GW (G₀W₀@PBE) gives monoclinic ordered CsGeCl1.5Br1.5 (Cm, no. 8) a theoretical smallest direct gap of 1.471 eV.
PBE gives an atomically thin sheet of aluminum arsenide an electron affinity of 3.94 eV.
r²SCAN+rVV10 gives rhombohedral Ga1 In1 O3 (R-3, no. 148) (+2% biaxial strain in the (0001) plane) a lowest optical phonon at the zone centre (negative if imaginary) of 135.4 cm⁻¹.
PBE+D2 gives orthorhombic ordered Ge0.25Si0.75O2 (Pmmm, no. 47) (at 5 GPa) a theoretical smallest direct gap of 4.153 eV.
Experiment gives HgS (P3221) a band gap of 2.0 eV (red form). GW (G₀W₀@PBE) predicts that cinnabar (mercury sulfide) (P3221, no. 154) has a theoretical smallest direct gap of 2.085 eV.
PBE+D3(BJ) predicts that monoclinic ordered Sb2S1.5Se1.5 (Pm, no. 6) (-1.2% biaxial strain in the (001) plane) has a volume of 24.5 Å³ per atom.
mBJ predicts that trigonal Al1 B1 N3 Sc1 (P3m1, no. 156) (on the lattice of GaAlBN3) has a theoretical smallest direct gap of 4.016 eV.
LDA predicts that trigonal B1 Li1 Se2 (P3m1, no. 156) (+1.5% biaxial strain in the (0001) plane) has a theoretical band gap of 0.00 eV.
As measured, HfGeO4 (I41/a) has a volume of 10.34 Å³/atom (diffraction). MACE-MPA-0 (machine-learned potential) gives tetragonal hafnium germanate (I-4m2, no. 119) a volume of 12.6 Å³ per atom.
SevenNet-0 (machine-learned potential) gives monoclinic ordered Hf0.5Ti0.5Se2 (Pc, no. 7) a formation energy of -1.07 eV per atom.
MACE-MPA-0 (machine-learned potential) gives cubic As1 C1 Mn3 (Pm-3m, no. 221) (remark: not the ground state) a shear modulus (Hill average) of 58.87 GPa, a Young's modulus (Hill average) of 140.3 GPa, an elastic constant C11 of 173.1 GPa, an elastic constant C12 of 27.14 GPa, an elastic constant C44 of 50.98 GPa and a Poisson's ratio (Hill average) of 0.192.
PET-MAD-S 1.6 (machine-learned potential) gives hexagonal ordered W0.8Mo0.2N (P-6m2, no. 187) a formation energy of -0.24 eV per atom.
PBE gives hexagonal Ge6 O8 Si1 (P63mc, no. 186) a theoretical smallest direct gap of 2.729 eV.
When unstrained SiO2 (P6222) is measured, the volume is 13.23 Å³/atom (diffraction). PBE gives hexagonal silica (P6422, no. 181) (+1.5% biaxial strain in the (0001) plane) a volume of 14.2 Å³ per atom.
TPSS predicts that trigonal ordered W0.25Mo0.75N (P-3m1, no. 164) (-1% biaxial strain in the (0001) plane) has a theoretical band gap of 0.00 eV.
LDA gives rhombohedral ordered HgS0.5Se0.5 (R-3m, no. 166) a density of states within about 0.2 eV of the Fermi level of 0.477 states/eV per atom, a mean Fermi velocity of 5.945 10⁵ m/s, a shear modulus (Hill average) of 25.96 GPa, a Young's modulus (Hill average) of 70.56 GPa, an elastic constant C11 of 116.4 GPa and an elastic constant C12 of 65.77 GPa.